DFT results

BaRu$_{2}$O$_{6}$ in F222 was studied in r2SCAN+rVV10, where its calculated E$_{g}$ equals 0.3 eV.

AuAc$_{3}$O$_{6}$ in P2/m was studied in DFT-r2SCAN, where its calculated E$_{g}$ equals 2.1 eV.

Pb$_{2}$Th$_{3}$O$_{8}$ in P4/mmm was studied in DFT-r2SCAN, where its atomic volume equals 19 Å³ per atom.

Within DFT-PBE, PbI$_{2}$ (lead iodide) in I4/mcm is found to have a calculated E$_{g}$ of 1.0 eV. In the lab, PbI2 (P-3m1) shows a band gap of 2.3 eV.

Within r2SCAN+rVV10, Fr$_{2}$InBr$_{5}$ in P4/mmm is found to have a calculated smallest direct band-gap energy E$_{g}$,dir of 2.25 eV.

Within DFT-r2SCAN, KNa2BN2 in I4/mmm is found to have a volumetric mass density of 2.26 g cm⁻³, a decomposition energy (negative if stable) of -36 meV per atom and an E$_{coh}$ per atom of 3.78 eV/atom.

Within r2SCAN+U, hollandite RbCr$_{4}$O$_{8}$ is found to have a net spin moment of 0.7 μB/atom.

Within r2SCAN+rVV10, AuAsSe in P2$_{1}$/c is found to have a net spin moment of 0.0 μB/atom.

LiBa2Ca3 in P63/mmc was studied in DFT-r2SCAN, where its atomic volume equals 49 Å³ per atom.

Within DFT-r2SCAN, Na$_{2}$CoO$_{3}$ in Cmc2$_{1}$ is found to have a calculated E$_{g}$ of 1.1 eV.

Within r2SCAN+U, K$_{2}$FeVBr$_{6}$ in P2$_{1}$/c is found to have a volumetric mass density of 3.90 g cm⁻³ and a decomposition energy (negative if stable) of 41 meV per atom.

Within r2SCAN+rVV10, CsPb$_{2}$InO$_{6}$ in Cmcm is found to have an atomic volume of 20 Å³ per atom.

Li$_{3}$Y$_{3}$FeGe$_{2}$ in P$\bar{6}$2m was studied in DFT-PBE, where its volumetric mass density equals 4.38 g cm⁻³, its decomposition energy (negative if stable) equals 176 meV per atom, its E$_{coh}$ per atom equals 3.64 eV/atom and its density of states at the Fermi energy equals 0.73 per eV per atom.

CaHBr in P4/nmm was studied in DFT-PBE, where its atomic volume equals 22 Å³ per atom. Experimentally, CaHBr (P4/nmm) has a volume of 19.62 Å³/atom (diffraction).

Within DFT-r2SCAN, MgIn2S4 in I-4 is found to have an atomic volume of 26 Å³ per atom. Measurements on MgIn2S4 (Fd-3m) find a volume of 21.80 Å³/atom (diffraction).

Y$_{2}$BrCl$_{2}$ in C2/m was studied in r2SCAN+rVV10, where its net spin moment equals 0.0 μB/atom.

KPb$_{2}$ReO$_{6}$ in P2$_{1}$/m was studied in DFT-r2SCAN, where its volumetric mass density equals 5.92 g cm⁻³ and its E$_{coh}$ per atom equals 4.77 eV/atom.

Within DFT-r2SCAN, Na$_{5}$FeS$_{4}$ in P2$_{1}$/m is found to have a volumetric mass density of 2.25 g cm⁻³, a decomposition energy (negative if stable) of 22 meV per atom and an E$_{coh}$ per atom of 3.33 eV/atom.

MgNb$_{2}$N$_{4}$ in Cc was studied in the RPA on formation and cohesion (on PBEsol's orbitals), where its RPA energy of formation ΔE$_{f}$ equals -0.92 eV/atom.

YAcPdSe$_{3}$ in Cmcm was studied in DFT-r2SCAN, where its E$_{form}$ equals -1.9 eV/atom.

EuSbO4 in C2/c was studied in DFT-r2SCAN, where its maximum local magnetic moment equals 5.93 Bohr magnetons, its μ_0M_s equals 0.92 T and its energy by which FM order is favored over the best competing order equals 1 meV per magnetic atom.

TiCuSi in Pnma was studied in DFT-PBE, where its K$_{0}$ equals 150 GPa.

Within r2SCAN+rVV10, CsNaAu$_{2}$S$_{2}$ in Cm is found to have an E$_{form}$ of -0.8 eV/atom.

Within DFT-r2SCAN, LiFe(CN2)2 in Pnnm is found to have a net spin moment of 0.0 μB/atom.